Computed values

When rock-salt BaO [Fm-3m] is calculated with GW (G0W0 from PBE), the computed bandgap is 3.18 eV. In experiments on it, the band gap is 3.9 eV.
When CdHgSe2 (cadmium mercury selenide) [R3m, No. 160] is calculated with B3PW91, the computed bandgap is 0.52 eV.
When RuCo2TiSi4 (ruthenium cobalt titanium silicide) [R-3m, No. 166] is calculated with SevenNet-0 (machine-learned potential), the ΔE_f is -0.57 eV/atom.
When Ge1 O4 Sn1 [Cmmm, No. 65] (-1.2% uniaxial strain along [010]) is calculated with HSE06@PBE, the computed bandgap is 2.87 eV.
We ran AM05 on intermetallic AuCu9Ga2 [P3m1, No. 156] and found that its electronic density of states near the Fermi level (within about 0.4 eV) is 0.296 states/eV per atom.
We ran PET-OMat-S (machine-learned potential) on rutile tin dioxide [P42/mnm, No. 136] and found that its cell volume per atom is 12.6 A^3/atom. In experiments on SnO2 (P42/mnm), the volume is 11.92 Å³/atom (diffraction).
We ran PBE+U on iron oxychloride (FeOCl) [P2/c, No. 13] (+1% uniaxial strain along [100]) and found that its largest local magnetic moment (spin contribution) is 3.762 μB.
We ran GGA-PBE on Ba2CoTaO6 [P4/mmm] and found that its computed bandgap is 0.00 eV.
When Li2VNbO6 [Amm2] (on the lattice of Li2TaNbO6) is calculated with AM05, the computed lowest direct band-gap energy E_dir is 2.224 eV.
We ran SCAN on NiAs-type CrSb [P63/mmc] (+2.4% biaxial strain in the (10-10) plane) and found that its magnetic moment is 1.53 μB/atom.
We ran GGA-PBE on Br1 I1 Tl2 [P4/mmm, No. 123] (remark: without LO-TO splitting) and found that its highest-frequency Γ mode without LO–TO splitting is 54 cm-1.
We ran CHGNet 0.3.0 (machine-learned potential) on Sc3AlN4 (scandium aluminum nitride) [Cmmm, No. 65] (+2% uniaxial strain along [001]) (remark: without LO-TO splitting) and found that its highest-frequency Γ mode without LO–TO splitting is 630 cm-1.
We ran DFT-LDA on germanium monosulfide (GeS) [Pnma, No. 62] (on the lattice of GeSe) and found that its computed lowest direct band-gap energy E_dir is 1.221 eV. Experiment gives unstrained GeS (Pnma) a smallest direct gap of 1.59 eV (single crystal, 295 K, photoreflectance).
When TaNiSi4 [F222] is calculated with GGA-PBE, the cell volume per atom is 13.9 A^3/atom.
When rock-salt NbC [Fm-3m] is calculated with LDA (VWN), the electronic density of states near the Fermi level (within about 0.2 eV) is 0.362 states/eV per atom and the ⟨v_F⟩ is 8.155 10⁵ m/s.
When intermetallic Co2CuAg [P3m1, No. 156] is calculated with GGA-PBE (remark: doubtful), the spin polarization near E_F is -48.62 %.